LAK predicts that YNiC2 [Amm2] (-1% biaxial strain in the (001) plane) has a volume of 12.3 Å³/atom.

PBE predicts that monoclinic ordered Zr0.25Ti0.75Si0.75Ge0.25 [Pm] (+0.8% isotropic strain within the (001) plane) has a volume of 16.3 Å³/atom.

SevenNet-l3i5 (machine-learned potential) predicts that monoclinic NbVW2 [P2/m] (+1.2% [010] uniaxial strain) has a volume of 16.0 Å³/atom.

PBE predicts that monoclinic Pb6SSe5 [C2/m] has a volume of 29.6 Å³/atom.

PET-OMat-S (machine-learned potential) gives tetragonal LiMnPO4 [I-4] a volume of 13.0 Å³/atom. Measurements on LiMnPO4 (Pnma) find a volume of 10.81 Å³/atom (diffraction).

PBE gives cubic In [Im-3m] a volume of 27.6 Å³/atom. Measurements on In (I4/mmm) find a volume of 25.49 Å³/atom (diffraction).

r2SCAN gives TaNbO5 [P2/m] (-1% biaxial strain in the (100) plane) a volume of 12.2 Å³/atom.

MACE-MPA-0 (machine-learned potential) gives orthorhombic ordered Cd0.5Zn0.5Sn2O5 [Amm2] (-1% isotropic strain within the (010) plane) a volume of 14.0 Å³/atom.

PET-OMAD-S (machine-learned potential) gives orthorhombic TaW3N4 [Amm2] (+2% isotropic strain within the (001) plane) a volume of 10.5 Å³/atom.

PBE predicts that wurtzite LiF [P63mc] has a volume of 10.3 Å³/atom. When LiF (Fm-3m) is measured, the volume is 8.17 Å³/atom (diffraction).

MEAM (force field) predicts that rock-salt TiN (+0.75% isotropic strain within the (001) plane) has a volume of 9.6 Å³/atom. In experiments on unstrained TiN (Fm-3m), the volume is 9.49 Å³/atom (diffraction).

PBEsol predicts that MoZrS4 [Cmmm] has a volume of 20.3 Å³/atom.